monoclinic TiGe$_3$Si$_2$N$_8$ (space group Pm, no. 6), S replacing N (site 2 of 8), on 1 of 24 sublattice sites by DFT-PBEsol → unit-cell parameter a 8.019 angstrom, unit-cell parameter b 3.037 angstrom, c lattice constant 8.087 angstrom, mean dopant–neighbour distance over the 3 closest atoms 2.215 angstrom, per-atom volume change ΔV/V$_0$ 2.764 %
orthorhombic Pt$_2$GeSi(100) (space group Pmn2$_1$, no. 31), thickness t = 5.5 Å by DFT-PBE → N(E) within ~0.2 eV of E$_F$ 0.451 states/eV per atom
SnS2 (space group Pa-3), (110) surface, 6.8 Å film by DFT-PBE → surface energy γ -0.08 J/m²
orthorhombic Ge$_2$PBr (space group Pmn2$_1$, no. 31), two-dimensional structure, layer count 1 by HSE06@PBE → IP 5.73 eV
InAl3O6 (space group R3) by PBE+D3(BJ) (remark: doubtful: it includes the strain energy of another functional's geometry) → formation energy per atom -2.69 eV atom⁻¹
stishovite (silicon(IV) oxide), neutral Si monovacancy, supercell size: 24 atoms by WC (remark: doubtful: the moment doesn't fit the electron count, so bands are partly filled on this k-mesh) → calculated maximum bandgap in the neighbourhood of the Fermi energy 4.987 eV, calculated energy of the lowest unoccupied state relative to the highest occupied state 0.000 eV [experiment: undoped SiO2 (P42/mnm): optical gap = 8.75 eV (single crystal, 290 K, optical absorption threshold)]
TaNb2C3 (space group P-3m1), (10-10) surface, 8.2 Å film by r2SCAN+rVV10 (remark: doubtful: it includes the strain energy of another functional's geometry) → surface energy γ 3.58 J/m²
orthorhombic WVO$_4$(010) (space group Cmmm, no. 65), thickness t = 10.3 Å by DFT-PBE → N(E) within ~0.2 eV of E$_F$ 0.493 states/eV per atom, spin polarisation in the vicinity of the Fermi level 48.88 %, maximum spin magnetic moment on a single atom 1.795 μB
monoclinic Mo$_3$S$_4$SeTe (space group Cm, no. 8) by r2SCAN+D3(BJ) → calculated lowest direct band-gap energy E$_{dir}$ 1.505 eV
baddeleyite titanium(IV) oxide(001), thickness t = 10.0 Å by HSE06+D3(BJ)-ATM → E$_{vac}$ − E$_{CBM}$ 4.40 eV [experiment: TiO2 (rutile, P42/mnm): electron affinity = 3.9 eV (approximate)]
C54 TiSi2 (space group Fddd), (010) surface, 10.3 Å film by DFT-PBEsol → calculated energy band gap 0.00 eV [experiment: bulk TiSi2 (Fddd): band gap = 0 eV (a metal, no gap)]
trigonal HfSTe (space group P3m1, no. 156), two-dimensional structure, layer count 1 by PBE+D3(BJ) → work function φ 4.73 eV
monoclinic HfZr$_2$Ti$_3$N$_6$ (space group Cm, no. 8) by DFT-PBEsol → formation energy per atom -1.88 eV atom⁻¹
cubic dimagnesium silicate (space group Fd$\bar{3}$m, no. 227), neutral Mg monovacancy, supercell size: 28 atoms, reference: pure elements by MACE-MPA-0 (machine-learned potential) → formation energy E$_f$ 7.33 eV
Ag5HgSn2 (space group Pm), As substituting for Sn (site 1 of 2), 1 in 8 by DFT-PBEsol → energy of substitution 0.53 eV
FeCoPtNi (space group Pmmm), Pd substituting for Ni, 12.5% Pd by DFT-PBEsol → unit-cell parameter a 3.607 angstrom, unit-cell parameter b 3.630 angstrom, c lattice constant 3.684 angstrom, mean dopant–neighbour distance over the 12 closest atoms 2.618 angstrom, per-atom volume change ΔV/V$_0$ 1.270 %